r²SCAN gives zircon GdVO4 (+1.5% uniaxial strain along [110], other dimensions held) (remark: doubtful) a mh* (harmonic average over directions) of 7.157 m_0.
r²SCAN+D3(BJ) gives Bi2OS2 in P4/nmm (-0.75% biaxial strain in the (001) plane) a cell volume per atom of 21 Å³/atom.
evGW0@r²SCAN gives Cd3PbSeTe3 in P3m1 a theoretical energy band gap of 1.5 eV.
PBEsol+DMFT predicts that Co5PdGe3 in Amm2 has a largest persistent d-electron local moment in the paramagnet of 0.545 μ_B, a largest instantaneous d-shell magnetic moment of 1.493 μ_B and a quasi-particle mass in units of the bare band mass of 1.891.
GGA-PBEsol gives Hf4CO2N in P4/mmm a near-Fermi-level density of states (DOS, window half-width ≈ 0.4 eV) of 0.346 states/eV per atom.
DD-RSH-CAM gives Cs2Rb2HgSb2 in R-3m a theoretical energy band gap of 1.7 eV.
r²SCAN+rVV10 predicts that SnAu2InBi in P3m1 has an E_form of 0.0 eV per atom.
HSE12s predicts that Zn4Sn3SiP8 in C2 (-1.2% biaxial strain in the (001) plane) has a theoretical energy band gap of 1.9 eV.
HSE gives Rb2K2AuBr2Cl in P2/m (+2.4% biaxial strain in the (001) plane) a theoretical energy band gap of 3.8 eV.
DFT-LDA gives Co4NiCu in P3m1 an E_form of 0.0 eV per atom.
r²SCAN predicts that Al4GaN5 in I-4m2 has an elastic-constant Debye temperature TD of 868.7 K.
HSE gives rh-In2O3 a theoretical energy band gap of 2.8 eV. Experiment gives In2O3 (R-3c) an optical gap of 3.7 eV (corundum (α)).
HSE06+D3(BJ) gives Au2AlGaS4 in I222 a theoretical energy band gap of 1.9 eV.
GAM gives LaY2Co4Ga2 in C2/m (remark: doubtful: it includes the strain energy of another functional's geometry) an E_form of -0.1 eV per atom.
rVV10 gives C4H6Te2 in Fdd2 a cell volume per atom of 15 Å³/atom.
HSE gives CaTa7O9 in P4/mmm a C33 of 416.8 GPa, a C44 of 77.24 GPa, a Hill-averaged Poisson ratio of 0.275, a polycrystalline P-wave velocity of 6.013 km s⁻¹, a transverse elastic wave velocity in the polycrystal of 3.351 km s⁻¹ and an elastic-constant Debye temperature TD of 479.2 K.
OFR2 predicts that Ba2ZrPdO6 in Fm-3m has a cell volume per atom of 14 Å³/atom.
r²SCAN predicts that YSeF in C2/m (remark: doubtful: it includes the strain energy of another functional's geometry) has an E_form of -3.2 eV per atom.
r²SCAN gives AuCu2In2 in I4mm a cell volume per atom of 18 Å³/atom.
r²SCAN gives TaMo3Se6Te2 in Cm (remark: doubtful: it includes the strain energy of another functional's geometry) an E_form of -0.6 eV per atom.
r²SCAN gives LiNbRhGa in F-43m an E_form of -0.6 eV per atom.
GGA-PBEsol gives CoAu5In2Bi2 in P3m1 (at 0.5 GPa) a theoretical energy band gap of 0.0 eV.
GGA-PBEsol predicts that YPdP in P-6m2 has an E_form of -1.3 eV per atom.
GGA-PBEsol gives Mn8CoNi3Al4 in P-43m (remark: doubtful) a near-Fermi-level density of states (DOS, window half-width ≈ 0.4 eV) of 0.850 states/eV per atom, a spin polarization P close to the Fermi level of -0.62 % and a maximum spin magnetic moment on a single atom of 2.613 μ_B.
EAM (force field) predicts that Fe2Ni5Pd5 in Pmmm (Pmmm order with 33% unlike pairs) has a total energy with respect to the Pmmm configuration with 67% unlike-atom pairs of -12.53 meV/atom.
PET-OMat-S (machine-learned potential) predicts that Sc3S4 in C2/m has a softest optical mode frequency at q = 0 (negative if unstable) of 137.4 cm^-1.
r²SCAN gives RbIrPO6 in P312 a magnetic moment of 0.3 Bohr magnetons per atom.
DFT-LDA gives Ga in R-3m (-2.25% biaxial strain in the (0001) plane, other dimensions held) a near-Fermi-level density of states (DOS, window half-width ≈ 0.4 eV) of 0.249 states/eV per atom.
DFT-LDA gives Li3NpS4 in C2/c a theoretical energy band gap of 0.0 eV.
RPA@r²SCAN predicts that Zr4TiC4 in I4/m has an E_form of -0.9 eV per atom.
r²SCAN gives low-temperature monoclinic BaBiO3 in P21/c (+3% biaxial strain in the (001) plane) a cell volume per atom of 17 Å³/atom. Measurements on unstrained BaBiO3 (P21/c) find a volume of 16.36 Å³/atom (diffraction).
r²SCAN predicts that Cd3ZnS3Se in P4/mmm has an a-axis lattice constant of 5.460 Å, a lattice parameter c of 5.401 Å, a ρ_calc of 5.959 g/cm^3 and an average nearest-neighbour interatomic distance of 2.701 Å.